Calculated properties

At the MACE-MPA-0 (machine-learned potential) level, Ti2PbSrO6 (P4/mmm, #123) (+0.5% biaxial strain parallel to (001)) shows an average volume per atom of 12.5 Å^3/atom.

At the PBE+D3(BJ) level, bromine trifluoride (Cmc21, #36) (+0.5% biaxial strain parallel to (001)) shows an average volume per atom of 17.1 Å^3/atom. When unstrained BrF3 (Cmc21) is measured, the volume is 16.07 Å³/atom (diffraction).

According to MACE-MPA-0 (machine-learned potential), ScBiAl2O6 (R3) has an average volume per atom of 10.8 Å^3/atom.

According to PET-OMAD-S+D3(BJ) (machine-learned potential), In2GaSb2As (Imm2) has an average volume per atom of 29.2 Å^3/atom.